{"compound": "Mg₂Sc₂Ti", "space_group": "I4/mmm, No. 139", "system": "+2.25% shear deformation between [001] and [110]", "method": "TPSS", "computed band-gap energy [eV]": 0.00}
{"compound": "Fe2PtAlC", "space_group": "P4/mmm", "method": "PET-OMat-S (machine-learned potential)", "compression modulus [GPa]": 174}
{"compound": "Cs8SeSTe2", "space_group": "P2/m", "method": "r²SCAN+rVV10", "CBM effective mass [m_e]": 0.33}
{"compound": "Ti4ZrTe10", "space_group": "P-3m1", "method": "HSE06+D3(BJ)", "computed band-gap energy [eV]": 0.00}
{"compound": "AuNi₈PdSn₂", "space_group": "P-1, No. 2", "system": "at 2.5 GPa", "method": "DFT (r2SCAN)", "cell parameter a [Å]": 4.496, "unit-cell edge length b [Å]": 5.959, "lattice constant c [Å]": 6.488, "theoretical density [g cm⁻³]": 10.99, "average nearest-neighbor distance ⟨dNN⟩ [Å]": 2.552, "shortest center-to-vertex distance in the Au coordination polyhedron [Å]": 2.579}
{"compound": "AlN₃ScY", "space_group": "Imm2, No. 44", "method": "DFT (PBEsol)", "theoretical density [g cm⁻³]": 4.911, "average nearest-neighbor distance ⟨dNN⟩ [Å]": 2.152, "cell parameter a [Å]": 3.141, "unit-cell edge length b [Å]": 4.627, "lattice constant c [Å]": 9.440, "⟨d⟩ from the Al site to its 6 NNs [Å]": 2.188}
{"compound": "MoNi₃Pt₄", "space_group": "I4/mmm, No. 139", "system": "at 6 GPa", "method": "BLYP", "density of states within about 0.2 eV of the Fermi energy [states/eV per atom]": 1.280}
{"compound": "3R delafossite CuO₂Y", "system": "+2% (0001) biaxial strain", "method": "AM05", "computed smallest direct gap [eV]": 2.679}
{"compound": "Kr", "space_group": "Fm-3m, No. 225", "method": "HSE12+SOC", "computed band-gap energy [eV]": 8.80, "observed": "Kr (solid, Fm-3m): band gap 11.7 eV (from Wannier series limit, n=2 and 3 lines, optical exciton series)"}
{"compound": "Al₁₂MoNb₂", "space_group": "Cm, No. 8", "system": "+0.5% uniaxial strain parallel to [010]", "method": "DFT (PBEsol)", "density of states within about 0.4 eV of the Fermi energy [states/eV per atom]": 0.458, "E_strained − E_unstrained [meV/atom]": 0.203, "uniaxial stress (tension positive) [GPa]": 0.934}
{"compound": "Ga₄In₃N₇", "space_group": "R3m, No. 160", "method": "DFT (PBEsol)", "compression modulus [GPa]": 158}
{"compound": "Al₅In₂P₇", "space_group": "R3m, No. 160", "method": "DFT (PBEsol)", "atomic volume [Å^3/atom]": 21.8}
{"compound": "Cu₈In₃Sn", "space_group": "R3m, No. 160", "method": "PET-MAD-S 1.6 (machine-learned potential)", "compression modulus [GPa]": 98}
{"compound": "IrSn₂", "space_group": "Fm-3m, No. 225", "system": "(001) in-plane biaxial strain of +1.6%, no out-of-plane cell relaxation", "method": "HLE17", "density of states within about 0.2 eV of the Fermi energy [states/eV per atom]": 0.417, "mean magnitude of the group velocity on the Fermi surface [10⁵ m/s]": 7.785}
{"compound": "rhombohedral CuO₂Sc", "system": "+4.5% (11-20) biaxial strain", "method": "rigid-ion Morse (force field)", "atomic volume [Å^3/atom]": 13.6, "observed": "unstrained CuO2Sc (R-3m): volume 12.75 Å³/atom (diffraction)"}
{"compound": "Ba₂CaTe₃", "space_group": "P-3m1, No. 164", "method": "OFR2", "atomic volume [Å^3/atom]": 38.2}
{"compound": "Pd₂Si₂U", "space_group": "I4/mmm, No. 139", "method": "hybrid DFT (HSE06)", "computed band-gap energy [eV]": 0.00, "observed": "band gap 0 eV (ThCr2Si2 type, a metal, no gap)"}
{"compound": "KSe₂Ti", "space_group": "C2/c, No. 15", "method": "DFT (r2SCAN)", "max. atomic spin moment ms [μB]": 0.876}
{"compound": "Y4BSeS2", "space_group": "Cmmm", "method": "HISS", "computed band-gap energy [eV]": 0.00}
{"compound": "CuInTe2", "space_group": "I-42d", "system": "-2.25% uniaxial strain along [001], other dimensions held", "method": "r²SCAN0", "computed smallest direct gap [eV]": 1.911, "observed": "unstrained CuInTe2 (I-42d): band gap 0.95 eV"}
{"compound": "K2CdSnI6", "space_group": "R3", "method": "r²SCAN+D3(BJ)", "harmonic average of the effective mass of holes over crystal directions [m_e]": 0.743}
{"compound": "InPd₂Y₂", "space_group": "P4/mbm, No. 127", "method": "DFT (PBEsol)", "compression modulus [GPa]": 95}
{"compound": "CuHfSi", "space_group": "P6₃/mmc, No. 194", "method": "optB86b-vdW", "remark": "doubtful: it includes the strain energy of another functional's geometry", "ΔEf [eV/atom]": -0.55}
{"compound": "TiSn2O6", "space_group": "P-31m", "method": "DFT (r2SCAN)", "elastic stiffness coefficient c33 [GPa]": 266.3, "elastic stiffness coefficient c44 [GPa]": 146.3, "VRH Poisson's ratio": 0.272, "polycrystalline longitudinal elastic wave velocity vl [km/s]": 7.674, "S-wave velocity of the polycrystalline material [km/s]": 4.297, "Debye temperature from elastic wave velocities [K]": 634.1}
{"compound": "HfSiV", "space_group": "P-62m, No. 189", "method": "PET-OMat-S (machine-learned potential)", "remark": "without LO-TO splitting", "ω_max(Γ) [cm^-1]": 446}
{"compound": "Ge₂N₂O", "space_group": "Cmc2₁, No. 36", "system": "+2% uniaxial deformation along [010], cell otherwise fixed", "method": "DFT (PBEsol)", "remark": "without LO-TO splitting", "ω_max(Γ) [cm^-1]": 877}
{"compound": "Ge₃Se₅Sn₃Te", "space_group": "P4mm, No. 99", "system": "+1.6% (001) biaxial strain", "method": "DFT (PBEsol)", "atomic volume [Å^3/atom]": 25.6}
{"compound": "C₂GaSnV₄", "space_group": "P-6m2, No. 187", "method": "DFT (r2SCAN)", "ΔEf [eV/atom]": -0.49}
{"compound": "CaPdSn6", "space_group": "P4/mmm", "method": "DFT (r2SCAN)", "theoretical density [g cm⁻³]": 6.391, "average nearest-neighbor distance ⟨dNN⟩ [Å]": 2.976, "cell parameter a [Å]": 4.611, "lattice constant c [Å]": 10.50, "average distance from the Sn site to its first coordination shell [Å]": 3.125}
{"compound": "Hf₄N₄O₆TiZr", "space_group": "Cm, No. 8", "system": "at 4 GPa", "method": "DFT (r2SCAN)", "median optical transition energy [eV]": 7.323}
{"compound": "BrGeH₃", "space_group": "Cmc2₁, No. 36", "method": "HSE06+D3", "computed band-gap energy [eV]": 5.39}
{"compound": "C₇H₄NiO₂S₇", "space_group": "C2/c, No. 15", "system": "at 4 GPa", "method": "rVV10", "atomic volume [Å^3/atom]": 12.8, "observed": "C7H4NiO2S7 (C2/c) at ambient pressure: volume 15.38 Å³/atom (diffraction)"}